{"formula": "MnFe4Ni15", "sg": "P4/mmm", "case": "Cu_Fe (site 2 of 2), 12.5% Cu substitution", "xc": "r2SCAN meta-GGA", "DOS within ~0.4 eV of EF [states/eV per atom]": 0.561, "spin polarisation in the vicinity of the Fermi level [%]": -52.00, "net spin magnetic moment per cell [Bohr magnetons]": 49.64, "maximum site-projected spin moment [Bohr magnetons]": 3.654}
{"formula": "Mg2SnGe2O8", "sg": "C2/m", "xc": "MACE-MPA-0+D3(BJ) (machine-learned potential)", "bulk modulus [GPa]": 145}
{"formula": "YNbAsO", "sg": "P4/nmm", "case": "(100) surface, 5.9 Å film", "xc": "TM", "remark": "doubtful: it includes the strain energy of another functional's geometry", "E_surf [J m⁻²]": 1.83}
{"formula": "Cd5SSe4", "sg": "Immm", "case": "(100) slab, 5.9 Å slab", "xc": "SevenNet-l3i5 (machine-learned potential)", "E_surf [J m⁻²]": 0.59}
{"formula": "Ti2ZrMoTe8", "sg": "P2/m", "case": "two-dimensional structure, layer number N = 1", "xc": "r2SCAN meta-GGA", "remark": "not the ground state; doubtful", "spin polarisation in the vicinity of the Fermi level [%]": 37.17}
{"formula": "HfTi2VSe8", "case": "Cl_Se (next to 1 Hf and 2 Ti) in a sheet, 1 of 16 replaced", "xc": "DFT (PBEsol)", "work function Φ [eV]": 5.30}
{"formula": "In3AlSbP2As", "sg": "Ima2", "xc": "vdW-DF3-opt2", "remark": "doubtful: it includes the strain energy of another functional's geometry", "E_form [eV/atom]": -0.19}
{"formula": "InGaSe2", "sg": "P-6m2", "case": "S_Se (site 2 of 4), 1 of 24 replaced", "xc": "vdW-DF2", "remark": "doubtful: the k-points may have missed a band edge, or a crossing of bands", "computed occupied-unoccupied gap [eV]": 0.104}
{"formula": "fergusonite lutetium niobate", "sg": "C2/c", "case": "(010) slab, 5.4 Å slab", "xc": "HSE06 hybrid DFT", "computed band gap [eV]": 5.64}
{"formula": "Ga2Al4N5As", "sg": "Cm", "case": "C_N (site 2 of 5), 1 of 10 replaced", "xc": "HSEsol", "DOS within ~0.4 eV of EF [states/eV per atom]": 0.017}
{"formula": "La5GaAl2", "sg": "I4/mcm", "xc": "r2SCAN meta-GGA", "length of lattice vector a [Å]": 8.659, "c [Å]": 12.81}
{"formula": "Ti4CuGaN2", "sg": "P-6m2", "xc": "HISS", "DOS within ~0.4 eV of EF [states/eV per atom]": 0.326}
{"formula": "Ca3Sn", "sg": "P63/m", "xc": "MVS", "DOS within ~0.4 eV of EF [states/eV per atom]": 0.356}
{"formula": "Si3CN4", "sg": "Pm", "xc": "r2SCAN meta-GGA", "electron effective mass m* [m_e]": 0.53}
{"formula": "Ca2HgI4", "sg": "R-3m", "case": "two-dimensional structure, layer number N = 1", "xc": "DFT-LDA", "electron effective mass m* [m_e]": 0.54}
{"formula": "MnFeCo2", "sg": "I-4m2", "xc": "DFT (PBEsol)", "remark": "doubtful", "DOS within ~0.4 eV of EF [states/eV per atom]": 1.181, "spin polarisation in the vicinity of the Fermi level [%]": -20.76, "GH [GPa]": 138.7, "isotropic Young's modulus in the Voigt–Reuss–Hill (VRH) scheme [GPa]": 337.0, "elastic stiffness coefficient c11 [GPa]": 324.4, "elastic stiffness coefficient c12 [GPa]": 154.6}
{"formula": "CaMg14Zr", "sg": "P4/mmm", "case": "Zr_Mg^0 (site 4 of 5), 32-atom simulation cell", "xc": "r2SCAN+rVV10", "DOS within ~0.4 eV of EF [states/eV per atom]": 0.561}
{"formula": "Sb2S2Se", "sg": "C2/m", "case": "v_S^0 (2-fold site), 30-atom simulation cell", "experiment": "Sb2S2Se (alloy, Pnma): band gap 1.42 eV (film, optical transmission)", "xc": "rVV10", "computed largest gap near EF [eV]": 0.360, "computed occupied-unoccupied gap [eV]": 0.247}
{"formula": "Pt3Cu4", "sg": "R3m", "xc": "HISS", "computed band gap [eV]": 0.00}
{"formula": "BaPd6Sb4", "sg": "P-6m2", "case": "Cd_Sb (9-fold site), 1 of 12 replaced", "xc": "r2SCAN meta-GGA", "energy of substitution [eV]": 0.45}
{"formula": "NbPt12Zn3", "sg": "P4/mmm", "case": "Pt_Zn^0 (site 2 of 2), 32-atom simulation cell", "xc": "r2SCAN+SOC", "DOS within ~0.4 eV of EF [states/eV per atom]": 0.725}
{"formula": "Cs2OsO2Cl4", "sg": "I4/mmm", "xc": "r2SCAN meta-GGA", "volume [A^3/atom]": 29.1}
{"formula": "Sr3Ti2SnO9", "sg": "P-3m1", "case": "v_O^0 (next to 2 Ti), 30-atom cell, μi = μi(pure element)", "xc": "DFT (PBEsol)", "remark": "doubtful", "defect formation energy [eV]": 5.77}
{"formula": "C15 PuIr2", "xc": "BEEF-vdW", "DOS within ~0.4 eV of EF [states/eV per atom]": 2.091, "spin polarisation in the vicinity of the Fermi level [%]": 76.18, "maximum site-projected spin moment [Bohr magnetons]": 5.124}
{"formula": "Zr2TiMo3N6", "sg": "P312", "case": "v_Mo^0 (site 1 of 3), 36-atom simulation cell", "xc": "HSE06 hybrid DFT", "DOS within ~0.4 eV of EF [states/eV per atom]": 0.229}
{"formula": "HfGe", "sg": "Fm-3m", "case": "(001) slab, 21.5 Å slab", "xc": "optB88-vdW", "DOS within ~0.2 eV of EF [states/eV per atom]": 0.188}
{"formula": "Tl2Hg3Se4", "sg": "C2/c", "case": "S_Se (site 1 of 2), 1 of 16 replaced", "xc": "r2SCAN+D3(BJ)", "energy of substitution [eV]": -0.04}
{"formula": "TaTe5", "sg": "Cmcm", "xc": "optB88-vdW", "DOS within ~0.4 eV of EF [states/eV per atom]": 0.479}
{"formula": "SnBiSe3", "sg": "P21/m", "case": "(010) slab, 8.1 Å slab", "xc": "r2SCAN+D3(BJ)+SOC", "computed direct band gap [eV]": 1.161}
{"formula": "Sc6PdSi2", "sg": "P-62m", "xc": "DFT (PBEsol)", "volume [A^3/atom]": 19.8}
{"formula": "BaCa3Ge2", "sg": "Pmc21", "xc": "DFT (PBEsol)", "bulk modulus [GPa]": 34}
{"formula": "MgZr2N", "sg": "R3m", "case": "neutral N vacancy, 28-atom cell, from the pure elements", "xc": "r2SCAN meta-GGA", "defect formation energy [eV]": 4.33}